crystal, symmetry, functional, volume [Å³ per atom], observed
Zr₂CN, P4/mmm, PBE, 12.6, -
CrNi₃, P6̄m2, MEAM (force field), 11.2, -
Hf₂ZrCN₂, Imm2, PET-OMAD-S (machine-learned potential), 11.8, -
In₄GaSb₅, Imm2, PBEsol, 33.4, -
antiperovskite Sc₃SnC, -, PET-OMat-S (machine-learned potential), 18.7, -
Al5In2GaAs8, I-4m2, r2SCAN+D3(BJ)-ATM, 23.9, -
AlGaB₂N₄, Amm2, PBEsol, 8.2, -
D019 MoRh3, P63/mmc, PET-OMAD-S (machine-learned potential), 13.8, volume 14.02 Å³/atom (diffraction)
LaMn₂Si₂, I4/mmm, PBEsol, 16.5, volume 17.96 Å³/atom (diffraction)
Si₃Ge, P4̄m2, PET-OMat-S (machine-learned potential), 21.1, -
Al2CTe, R3m, PBEsol, 19.0, -
InAl₃N₂As₂, Pm, PET-MAD-S 1.6 (machine-learned potential), 17.3, -
Ga₃Nb₃N₈, Pm, rev-vdW-DF2, 14.1, -
KNbO₃, Pm3̄m, PBE, 13.0, KNbO3 (P4mm): volume 12.98 Å³/atom (diffraction)
Fe₄Co₃NiAl₈, Pm3̄m, PBE, 11.7, -
Ni₃Fe₄Pd₂Co₃, P321, EAM (force field), 12.0, -